PBE+D3(BJ) predicts that As substituting for S (site 2 of 2) in InS (R3m) (1 in 14) has a cell length a of 3.918 Å, a cell length c of 23.72 Å, an average distance from the dopant site to its 3 nearest neighbors of 2.601 Å and an atomic volume change ΔΩ/Ω_0 of 0.376 %.
DFT (PBEsol) gives CaCdF4 (R-3m) a cell length a of 3.814 Å, a cell length c of 18.77 Å, a theoretical density of 4.813 g/cm3, an average nearest-neighbour interatomic distance of 2.337 Å and a minimum atomic pair distance r_min of 2.335 Å.
DFT-LDA gives arsenic-site carbon (C_As) in CuAu-ordered GaAlAs2 (substituted fraction x = 1/16) a cell length a of 3.919 Å, a cell length c of 5.541 Å, an average distance from the dopant site to its 4 nearest neighbors of 1.990 Å and an atomic volume change ΔΩ/Ω_0 of -3.945 %.
DFT (PBEsol) gives Lu2CoAl8 (Cmmm) a cell length a of 5.847 Å, a cell length b of 5.860 Å and a cell length c of 10.93 Å.
DFT (PBEsol) gives Ga3As2Sb (P3m1) a cell length a of 4.130 Å and a cell length c of 10.11 Å.
r2SCAN+rVV10 gives tellurium-site antimony (Sb_Te) (site 4 of 4) in Sc4GeTe7 (P-3m1) (substituted fraction x = 1/21) a cell length a of 4.150 Å, a cell length c of 23.64 Å, an average distance from the dopant site to its 6 nearest neighbors of 2.981 Å and an atomic volume change ΔΩ/Ω_0 of -0.751 %.
r2SCAN meta-GGA gives Si substituting for Ga in InGaAsSb (Pmm2) (1 in 8) a cell length a of 4.352 Å, a cell length b of 4.310 Å, a cell length c of 6.132 Å, an average distance from the dopant site to its 4 nearest neighbors of 2.537 Å and an atomic volume change ΔΩ/Ω_0 of 0.222 %.
DFT (PBEsol) gives MgZnO2 (Pmmm) a cell length a of 3.005 Å, a cell length b of 4.240 Å, a cell length c of 8.994 Å, a theoretical density of 5.290 g/cm3, an average nearest-neighbour interatomic distance of 2.107 Å and an average distance d_avg from Mg to the 6 nearest atoms of 2.110 Å.
PBE+D3(BJ) predicts that WMoS2Se2 (Cm) has a cell length a of 12.52 Å, a cell length b of 3.219 Å, a cell length c of 5.559 Å, a theoretical density of 7.504 g/cm3, an average nearest-neighbour interatomic distance of 2.441 Å and an angle between the a and c axes of the conventional cell of 97.38 degrees.
DFT (PBEsol) predicts that cobalt-site iron (Fe_Co) in FeSi-type cobalt monosilicide (doped with 12.5% iron) has a cell length a of 4.391 Å, an average distance from the dopant site to its 13 nearest neighbors of 2.512 Å and an atomic volume change ΔΩ/Ω_0 of 0.303 %.
rev-vdW-DF2 predicts that lead-site thallium (Tl_Pb) (site 3 of 3) in MgPb3O4 (P4mm) (substituted fraction x = 1/12) has a cell length a of 4.020 Å, a cell length c of 9.128 Å, an average distance from the dopant site to its 4 nearest neighbors of 2.442 Å and an atomic volume change ΔΩ/Ω_0 of -1.506 %.
DFT (PBEsol) predicts that gallium-site zinc (Zn_Ga) in GaAl3As2SbP (Pm) (substituted fraction x = 1/4) has a cell length a of 7.058 Å, a cell length b of 3.991 Å, a cell length c of 7.096 Å, an average distance from the dopant site to its 4 nearest neighbors of 2.480 Å and an atomic volume change ΔΩ/Ω_0 of -0.472 %.
DFT (PBE) gives VW (Cmmm) a cell length a of 3.101 Å, a cell length b of 4.453 Å and a cell length c of 4.298 Å.
r2SCAN meta-GGA predicts that S substituting for C (next to 2 Mo, 3 Ta and 1 W) in Ta2WMoC4 (C2) (1 in 12) has a cell length a of 5.782 Å, a cell length b of 10.40 Å, a cell length c of 2.991 Å, an average distance from the dopant site to its 6 nearest neighbors of 2.360 Å and an atomic volume change ΔΩ/Ω_0 of 2.850 %.
DFT (PBEsol) gives germanium-site arsenic (As_Ge) in GeSi3 (Fmm2) (substituted fraction x = 1/8) a cell length a of 3.871 Å, a cell length b of 9.486 Å, a cell length c of 9.568 Å, an average distance from the dopant site to its 4 nearest neighbors of 2.441 Å and an atomic volume change ΔΩ/Ω_0 of 0.051 %.
DFT-LDA gives muriate of potash (Pm-3m) a cell length a of 3.626 Å, a theoretical density of 2.595 g/cm3, an average nearest-neighbour interatomic distance of 3.141 Å and an average distance d_avg from K to the 8 nearest atoms of 3.141 Å. Measurements on KCl (Fm-3m) find a density of 1.98 g/cm³ (specific gravity).
DFT (PBE) predicts that P substituting for As in ThCr2Si2-type BaRu2As2 (I4/mmm) (1 in 10) has a cell length a of 4.182 Å, a cell length c of 12.31 Å, an average distance from the dopant site to its 4 nearest neighbors of 2.314 Å and an atomic volume change ΔΩ/Ω_0 of -0.755 %.
DFT (PBEsol) predicts that tellurium-site arsenic (As_Te) in Cd4SSe2Te (Pm) (substituted fraction x = 1/4) has a cell length a of 7.078 Å, a cell length b of 4.214 Å, a cell length c of 7.554 Å, an average distance from the dopant site to its 4 nearest neighbors of 2.584 Å and an atomic volume change ΔΩ/Ω_0 of -1.533 %.
DFT (PBE) predicts that gallium-site aluminum (Al_Ga) in CuAu-ordered Ga2SbAs (substituted fraction x = 1/16) has a cell length a of 4.229 Å, a cell length c of 5.993 Å, an average distance from the dopant site to its 4 nearest neighbors of 2.591 Å and an atomic volume change ΔΩ/Ω_0 of -0.015 %.
DFT (PBEsol) predicts that selenium-site bromine (Br_Se) (site 2 of 3) in PtSeTe (Cm) (substituted fraction x = 1/9) has a cell length a of 12.11 Å, a cell length b of 3.923 Å, a cell length c of 8.490 Å, an average distance from the dopant site to its 3 nearest neighbors of 2.707 Å and an atomic volume change ΔΩ/Ω_0 of 0.933 %.
DFT (PBEsol) gives AgAlSeTe (I212121) a cell length a of 6.042 Å, a cell length b of 6.182 Å and a cell length c of 11.53 Å.
DFT (PBEsol) gives In2Ga2AlAs5 (Imm2) a cell length a of 4.122 Å, a cell length b of 4.127 Å, a cell length c of 29.21 Å, a theoretical density of 5.150 g/cm3, an average nearest-neighbour interatomic distance of 2.500 Å and a minimum atomic pair distance r_min of 2.469 Å.
DFT (PBEsol) predicts that gallium-site tin (Sn_Ga) in Ga2Al3P5 (Cm) (substituted fraction x = 1/6) has a cell length a of 6.749 Å, a cell length b of 19.32 Å, a cell length c of 3.884 Å, an average distance from the dopant site to its 4 nearest neighbors of 2.520 Å and an atomic volume change ΔΩ/Ω_0 of 1.235 %.
DFT (PBEsol) gives RhCo2 (P-3m1) a cell length a of 2.569 Å, a cell length c of 12.22 Å, a theoretical density of 10.50 g/cm3, an average nearest-neighbour interatomic distance of 2.464 Å and a minimum atomic pair distance r_min of 2.417 Å.
r2SCAN meta-GGA gives cadmium aluminum selenide (C2) a cell length a of 8.232 Å, a cell length b of 10.76 Å, a cell length c of 5.822 Å, a theoretical density of 4.392 g/cm3, an average nearest-neighbour interatomic distance of 2.436 Å and an average distance d_avg from Al to the 4 nearest atoms of 2.399 Å. In experiments on CdAl2Se4 (tetragonal, chalcopyrite type, I-4), the density is 4.54 g/cm³ (calculated from X-ray cell).
DFT (PBE) gives germanium a cell length a of 5.766 Å. Measurements on it find a = 5.66 Å.
DFT (PBEsol) gives silicon-site antimony (Sb_Si) (site 1 of 5) in GeSi5C5Sn (P3m1) (substituted fraction x = 1/15) a cell length a of 3.257 Å, a cell length c of 16.80 Å, an average distance from the dopant site to its 4 nearest neighbors of 2.178 Å and an atomic volume change ΔΩ/Ω_0 of 2.671 %.
DFT (PBE) predicts that ruthenium-site antimony (Sb_Ru) (site 1 of 3) in Ru3IrO8 (Pmmm) (substituted fraction x = 1/6) has a cell length a of 3.160 Å, a cell length b of 6.448 Å, a cell length c of 6.455 Å, an average distance from the dopant site to its 6 nearest neighbors of 2.023 Å and an atomic volume change ΔΩ/Ω_0 of 2.166 %.
DFT (PBEsol) gives PtPdSi2 (Pmn21) a cell length a of 3.539 Å, a cell length b of 5.553 Å and a cell length c of 5.993 Å.
r2SCAN meta-GGA predicts that BaAgAs (P63/mmc) has a cell length a of 4.626 Å and a cell length c of 9.002 Å. When it is measured, a = 4.613 Å (X-ray diffraction).
r2SCAN meta-GGA predicts that tellurium-site arsenic (As_Te) in pyrite-type rhodium ditelluride (substituted fraction x = 1/16) has a cell length a of 6.468 Å, an average distance from the dopant site to its 4 nearest neighbors of 2.620 Å and an atomic volume change ΔΩ/Ω_0 of -1.575 %.
PBE+D3(BJ) gives antimony-site germanium (Ge_Sb) (site 3 of 3) in BiSb3S3Te3 (Cm) (substituted fraction x = 1/9) a cell length a of 7.037 Å, a cell length b of 4.085 Å, a cell length c of 19.23 Å, an average distance from the dopant site to its 3 nearest neighbors of 2.639 Å and an atomic volume change ΔΩ/Ω_0 of -1.638 %.